According to DFT (PBE), spinel Cr2ZnS4 ((001) plane strained biaxially by -0.8%) has a net moment of 0.9 μB/atom. As measured, unstrained Cr2ZnS4 (Fd-3m) has a saturation moment per atom of 0.8571 μB (single crystal, in a saturating field, 1.5 K, pulsed-field magnetisation).
According to DFT (PBEsol), SnAlAu2 (space group P-6m2, #187) (uniaxial ε_[0001] = -2.25%, ε⊥ = 0) (remark: without LO-TO splitting) has a top optical phonon of 212 cm-1.